RbCs₃OI₂ [Immm, #71] / DFT (LDA) / calculated min. direct gap: 0.741 eV
Ti3Pt2NiGe3 [P3m1] / DFT-HSE06 / calculated min. direct gap: 1.739 eV / hole effective mass (harmonic mean over directions): 0.696 m_0
C26H16S2 [P2/c] / RS-DDH / calculated min. direct gap: 4.120 eV
HfOI₂ [R3m, #160] / vdW-DF-cx / calculated min. direct gap: 1.074 eV
Ag₂Cs₃I [P4/mmm, #123] / DFT-HSE06 / calculated min. direct gap: 1.294 eV
HgRbK₃P₂ [R3m, #160] / DFT-HSE06 / calculated min. direct gap: 1.643 eV
MgHgSeTe [P4̄m2, #115] / LAK / calculated min. direct gap: 1.020 eV
TaYBa₂O₆ [P4/mmm, #123] / DFT-r2SCAN / calculated min. direct gap: 1.028 eV [experimental value: TaYBa2O6 (Fm-3m): band gap = 4.6 eV (powder, diffuse reflectance)]
Lu₅InN₆ [C2/m, #12], keeping the LaLu₅N₆ lattice / DFT-HSE06 / calculated min. direct gap: 2.595 eV
In₄PAs₂Sb [P4̄m2, #115] / r²SCAN+D3(BJ) (remark: doubtful: the gap is so narrow that the bands may be crossed or inverted) / calculated min. direct gap: 0.069 eV
BiHgSrNa [F4̄3m, #216] / HSE03 / calculated min. direct gap: 0.516 eV / hole effective mass (harmonic mean over directions): 0.244 m_0
Bi₂Ba₂O₅ [P2₁/c, #14], uniaxially strained by +1.5% along [010], zero transverse strain / DFT-HSE06 / calculated min. direct gap: 3.056 eV